First-principles data

Pu4BiN3 (space group Pm-3m)
functional: PET-OMat-S (machine-learned potential)
formation energy: -0.2 eV per atom

AgCuBrI (space group P3m1)
functional: WC
remark: doubtful: it includes the strain energy of another functional's geometry
formation energy: -0.3 eV per atom

ordered Pb2CdSe2.5Te0.5 (space group P-3m1)
functional: r2SCAN meta-GGA
formation energy: -0.6 eV per atom

GaSb (space group P2/m)
functional: MACE-MPA-0 (machine-learned potential)
formation energy: 0.1 eV per atom
lab value: GaSb (F-43m): formation enthalpy -41.9 kJ/mol

MnFe3Ni12 (space group P4/mmm)
functional: HSE06 hybrid DFT
remark: doubtful: it includes the strain energy of another functional's geometry
formation energy: -0.2 eV per atom

Fe2Co9Pd (space group P3m1)
functional: r2SCAN meta-GGA
remark: doubtful: it includes the strain energy of another functional's geometry
formation energy: 0.1 eV per atom

Ti4Ag3 (space group I4/mmm)
functional: WC
remark: doubtful: it includes the strain energy of another functional's geometry
formation energy: -0.1 eV per atom

Ti3Ru4 (space group I4/mmm)
functional: r2SCAN meta-GGA
formation energy: -0.3 eV per atom

Ca2CrO3Br (space group P4/nmm)
functional: HSE06+D3(BJ)
remark: not the ground state; doubtful: it includes the strain energy of another functional's geometry
formation energy: -2.7 eV per atom

PbMgSSe (space group P2/m)
functional: HSE06 hybrid DFT
remark: doubtful: it includes the strain energy of another functional's geometry
formation energy: -0.9 eV per atom

ordered MgFe5As1.5P0.5 (space group C2)
functional: DFT (PBEsol)
formation energy: -0.1 eV per atom

Ti2Cu3Ni (space group Cmmm)
functional: optB88-vdW
remark: doubtful: it includes the strain energy of another functional's geometry
formation energy: 0.0 eV per atom

LuAuTe2 (space group R-3m)
functional: r2SCAN+SOC
formation energy: -0.7 eV per atom

TaAlSi (space group P3112)
functional: SCAN
remark: doubtful: it includes the strain energy of another functional's geometry
formation energy: -0.3 eV per atom

ordered Mg0.8Zn0.2Se (space group R-3m)
functional: SevenNet-l3i5 (machine-learned potential)
formation energy: -1.0 eV per atom

Zr2NiSi3 (space group P63/mmc)
functional: revTPSS
remark: doubtful: it includes the strain energy of another functional's geometry
formation energy: -0.8 eV per atom

IrCu3Al4 (space group Cmmm)
functional: vdW-DF2
remark: doubtful: it includes the strain energy of another functional's geometry
formation energy: -0.3 eV per atom

Pt3Fe4 (space group R3)
functional: r2SCAN+rVV10
formation energy: -0.2 eV per atom

HfPt7 (space group Fm-3m)
functional: DFT (PBEsol)
formation energy: -0.5 eV per atom

Cs3AlF6 (space group Fm-3m)
functional: r2SCAN meta-GGA
formation energy: -3.4 eV per atom

CaSc2FeO6 (space group R-3)
functional: DFT-LDA
remark: doubtful: it includes the strain energy of another functional's geometry
formation energy: -3.1 eV per atom

In6AlP7 (space group R3m)
functional: PBEsol+D3(BJ)
remark: doubtful: it includes the strain energy of another functional's geometry
formation energy: -0.2 eV per atom

MnCoPtNi (space group Pmmm)
functional: DFT (PBEsol)
formation energy: -0.1 eV per atom

ordered W0.5Mo0.5P1.25As0.75 (space group Cm)
functional: DFT (PBEsol)
formation energy: -0.4 eV per atom